Task: estimate the r2SCAN result for CrBr2 (space group P42/mnm).
Answer: maximum spin magnetic moment on a single atom 3.549 μ_B

Task: estimate the r2SCAN result for HfSn2SiO8 (space group Pmmm) (+2% biaxial strain in the (001) plane, other dimensions held).
Answer: CBM effective mass 0.28 m_e

Task: estimate the PBEsol result for Ga1 In3 Se4 (space group Cmmm).
Answer: average volume per atom 23.5 Å3/atom

Task: estimate the PBEsol result for Zr6GaAl5 (space group C2/m).
Answer: ⟨d⟩ from the Zr site to its 12 NNs 2.978 Å

Task: estimate the rVV10 result for Ga3AsP2O12 (space group C2).
Answer: calculated lowest direct bandgap 3.863 eV

Task: estimate the PBEsol result for Cl5 K3 Rb2 (space group C2/m) (ε_biax = +2% in the (001) plane).
Answer: lattice parameter a 16.41 Å, unit-cell parameter b 5.450 Å, cell length c 6.486 Å, mass density 2.771 g/cc, nearest-neighbor distance averaged over all atoms 3.230 Å and shortest bond length from Rb to its first coordination sphere 3.227 Å

Q: What does LDA give for B1 Ga1 Sb2 (space group C2/m) (remark: doubtful)?
A: The mean Fermi speed is 10.33 10⁵ m/s.

Task: estimate the LDA result for cubic strontium titanate (-3% uniaxial strain parallel to [111]).
Answer: lattice parameter a 3.844 Å, mass density 5.369 g/cc, nearest-neighbor distance averaged over all atoms 2.074 Å, shortest bond length from O to its first coordination sphere 1.922 Å, longest O bond length in the first coordination shell 1.922 Å and average strain perpendicular to the loading direction 0.793 %
Measurements on unstrained SrTiO3 (cubic, Pm-3m) find a density of 5.11 g/cm³. Measurements on unstrained SrTiO3 (perovskite, Pm-3m) find a = 3.92 Å (cubic perovskite cell).

Q: What does LDA give for Mg3 S8 Zn5 (space group Pm) (ε_biax = -1% in the (100) plane)?
A: The CBM effective mass is 0.19 m_e.

Task: estimate the PBE result for double perovskite Ba2NiMoO6 (pressure: 4.5 GPa).
Answer: maximum spin magnetic moment on a single atom 1.608 μ_B
When Ba2NiMoO6 (Fm-3m) is measured, the ordered moment is 2.04 μB (for Ni, by neutron diffraction, on a powder).

Task: estimate the revPBE result for Ge1 O4 Sn1 (space group I-4).
Answer: E_f -1.22 eV atom⁻¹

Q: What does r²SCAN+D3(BJ) give for Mo1 S6 W2 (space group P3m1) (ε_biax = +3% in the (0001) plane)?
A: The lowest Γ-point phonon frequency excluding acoustic modes (imaginary reported as negative) is 22.28 cm^-1.

Task: estimate the PBE+D3(BJ) result for bcc sodium.
Answer: density of electronic states g(E) within roughly 0.2 eV on either side of the Fermi level 0.438 states/eV per atom, mean Fermi speed 11.03 10⁵ m/s, Voigt–Reuss–Hill shear modulus 3.34 GPa, E_VRH 8.88 GPa, elastic stiffness c11 9.99 GPa and elastic stiffness c12 8.07 GPa
Experimentally, Na (Im-3m) has a shear modulus of 2.53 GPa, a Young's modulus of 6.8 GPa (bcc, 298 K), a C11 of 7.32 GPa (single crystal, 298 K) and a C12 of 6.47 GPa (single crystal, 300 K).

Q: What does r2SCAN give for N6 Nb1 Ta5 (space group Cm) (pressure: 5 GPa)?
A: The lattice parameter a is 10.37 Å, the unit-cell parameter b is 5.797 Å, the cell length c is 5.187 Å, the mass density is 13.30 g/cc, the nearest-neighbor distance averaged over all atoms is 2.074 Å and the shortest bond length from Nb to its first coordination sphere is 2.166 Å.

Task: estimate the HSE06 result for Ge1 N2 O1 Si1 (space group Cm).
Answer: calculated Eg 5.21 eV

Task: estimate the PBEsol result for Sn2SiGeS4Se4 (space group C2).
Answer: average volume per atom 26.7 Å3/atom